Q: What does PBEsol give for NaSbTe<sub>2</sub> (space group C2/m, No. 12)?
A: The V/N is 30.9 Å³ per atom.

As measured, PbTe (Fm-3m) has an electron affinity of 4.6 eV (photoemission).
Q: What does PBE give for the (110) surface of rock-salt PbTe (space group Fm-3m) (4.6 Å film)?
A: The EA is 3.34 eV.

Task: estimate the PBEsol result for the point defect Mo<sub>Fe</sub> (site 3 of 3) in Fe<sub>7</sub>Ru intermetallic (space group P-6m2, No. 187) (1 in 21) (remark: doubtful: the cells may be in different spin or electronic states, so their differences needn't come from the stated change).
Answer: ΔE<sub>sub</sub> 0.00 eV

Q: What does PBE0@PBE give for GeSi5N8 (space group Pm)?
A: The calculated widest gap in the density of states around E<sub>F</sub> is 6.191 eV and the calculated gap between the highest occupied and lowest unoccupied levels is 6.191 eV.

Q: What does RPBE give for the (100) surface of YTaO4 (space group P21) (5.2 Å film)?
A: The EA is 3.37 eV.

Task: estimate the PBEsol result for a neutral Zr vacancy in Hf3ZrCN3 (space group Pmm2) (32-atom cell).
Answer: electronic DOS in a window of about ±0.4 eV centered on the Fermi energy 0.221 states/eV per atom

Q: What does HSE06 give for the (11-20) surface of GaAlNP (space group P3m1) (5.3 Å film)?
A: The valence band maximum below the vacuum level is 5.97 eV.

Q: What does PBEsol give for the (001) facet of magnesium tantalum niobium oxide MgTaNbO<sub>6</sub> (space group P-42<sub>1</sub>m, No. 113) (9.2 Å film)?
A: The valence band maximum below the vacuum level is 7.63 eV.

Measurements on SiO2 (amorphous) find an ionisation energy of 9.4 eV.
Task: estimate the HSE06@PBE result for the (0001) facet of alpha-quartz silica (5.5 Å film).
Answer: valence band maximum below the vacuum level 9.62 eV

Q: What does PBE give for the point defect Ba<sub>i</sub><sup>0</sup> in barium zirconium tin oxide Ba<sub>2</sub>ZrSnO<sub>6</sub> (space group P4/mmm, No. 123) (30-atom cell, from the pure elements)?
A: The formation energy E<sub>f</sub> is 9.79 eV.

Q: What does PBEsol give for the point defect Cd<sub>Li</sub> in lithium silver indium telluride LiAgIn<sub>2</sub>Te<sub>4</sub> (space group I-4, No. 82) (1 in 4)?
A: The a-axis lattice constant is 6.458 angstrom, the unit cell dimension c is 12.78 angstrom, the doped-site bond distance d<sub>avg</sub>, averaged over the 4 nearest neighbours is 2.828 angstrom and the per-atom volume change ΔV/V<sub>0</sub> is 1.831 %.

Task: estimate the LDA result for the (010) facet of cadmium zinc oxide CdZnO<sub>2</sub> (space group Pmn2<sub>1</sub>, No. 31) (18.3 Å film).
Answer: electron work function 5.84 eV

Q: What does r2SCAN give for the point defect Br<sub>S</sub> in lithium thiogallate (space group I-42d, No. 122) (1 in 16) (remark: doubtful: it includes the strain energy of another functional's geometry)?
A: The ΔE<sub>sub</sub> is 1.79 eV.

Q: What does PET-OMAD-S (machine-learned potential) give for Be<sub>2</sub>Cd<sub>4</sub>HgSe<sub>8</sub>Zn (space group Cm, No. 8)?
A: The bulk modulus is 55 GPa.

Task: estimate the PBEsol result for the yttrium iron cobalt boride Y<sub>2</sub>FeCo<sub>3</sub>B<sub>4</sub> (space group C222, No. 21).
Answer: calculated band gap 0.00 eV

Task: estimate the PBE result for a slab model of the (0001) surface of FeCo<sub>2</sub> intermetallic (about 12 Å thick ({111} on the underlying cubic axes)).
Answer: a-axis lattice constant 2.514 angstrom, average nearest-neighbour interatomic distance 2.486 angstrom and out-of-plane distance between the outermost atoms 10.19 angstrom

Task: estimate the PBE result for the (010) facet of magnesium lead sulfide MgPbS<sub>2</sub> (space group Pmmn, No. 59) (14.2 Å film).
Answer: EA 3.28 eV

Task: estimate the PET-MAD-S 1.6+D3(BJ) (machine-learned potential) result for a two-dimensional crystal of antimony tribromide (space group C2/m, No. 12) (1 layer).
Answer: cleaving energy 0.20 J/m^2

Task: estimate the PET-OMat-S (machine-learned potential) result for the (100) facet of NbTi intermetallic (space group Cmmm, No. 65) (6.4 Å film).
Answer: surface energy 1.80 J/m^2

Q: What does PBE give for YInP2 (space group R-3m)?
A: The V/N is 22.1 Å³ per atom.

Experimentally, InSe (R3m) has a band gap of 1.55 eV (nanostructure, 4 layers, 300 K, Photoluminescence).
Q: What does HSE06@PBE give for a two-dimensional crystal of monoclinic indium monoselenide (space group C2/m, No. 12) (3 layers)?
A: The calculated band gap is 1.97 eV.

Q: What does MACE-MPA-0 (machine-learned potential) give for the gallium aluminum indium antimonide Ga<sub>3</sub>Al<sub>2</sub>InSb<sub>6</sub> (space group Cm, No. 8)?
A: The V/N is 24.9 Å³ per atom.

Task: estimate the PBEsol result for the gallium scandium aluminum nitride Ga<sub>3</sub>Sc<sub>2</sub>AlN<sub>6</sub> (space group P31m, No. 157).
Answer: VRH shear modulus G 71.66 GPa, Hill Young's modulus E<sub>H</sub> 188.7 GPa, elastic stiffness coefficient c<sub>11</sub> 285.1 GPa, elastic stiffness coefficient c<sub>12</sub> 134.1 GPa and elastic stiffness coefficient c<sub>13</sub> 119.6 GPa

Task: estimate the MACE-MPA-0 (machine-learned potential) result for B<sub>2</sub>Li<sub>2</sub>Na<sub>2</sub>O<sub>5</sub> (space group P1, No. 1).
Answer: transverse wave speed c<sub>T</sub> in a polycrystalline solid 3.401 km/s and Debye temperature from elastic wave velocities 513.2 K

Task: estimate the r2SCAN result for a neutral Si-on-Sn antisite (site 2 of 4) in Sn2Si5 (space group R3m) (42-atom cell).
Answer: electronic DOS in a window of about ±0.4 eV centered on the Fermi energy 0.040 states/eV per atom

Task: estimate the HSE06@PBE result for the (110) facet of BrCs<sub>2</sub>I (space group P4/mmm, No. 123) (9.3 Å film).
Answer: calculated band gap 4.50 eV

Q: What does PET-OMat-S (machine-learned potential) give for AsGe<sub>2</sub>P<sub>3</sub>Zn<sub>2</sub> (space group C2, No. 5)?
A: The V/N is 21.2 Å³ per atom.

Q: What does HSEsol give for the (100) surface of In2GaSb2As (space group Imm2) (8.8 Å film)?
A: The valence band maximum below the vacuum level is 4.97 eV.

Q: What does MACE-MPA-0 (machine-learned potential) give for RuCoAl<sub>2</sub> intermetallic (space group R-3m, No. 166)?
A: The elastic stiffness coefficient c<sub>44</sub> is 106.8 GPa and the ν (Hill average) is 0.253.

Q: What does vdW-DF-C09 give for a sheet of AlVSe2Te2 (space group Pm) (2 layers)?
A: The electronic DOS in a window of about ±0.2 eV centered on the Fermi energy is 0.484 states/eV per atom and the largest local magnetic moment (spin contribution) is 1.086 Bohr magnetons.

Q: What does PBEsol give for the (010) facet of titanium palladium silicide TiPdSi<sub>2</sub> (space group P2<sub>1</sub>/m, No. 11) (5.3 Å film)?
A: The electron work function is 4.53 eV.

Q: What does vdW-DF-cx give for the point defect Li<sub>i</sub><sup>0</sup> in cuprite cuprous oxide (24-atom cell, O-rich) (remark: doubtful: it includes the strain energy of another functional's geometry)?
A: The formation energy E<sub>f</sub> is -0.51 eV.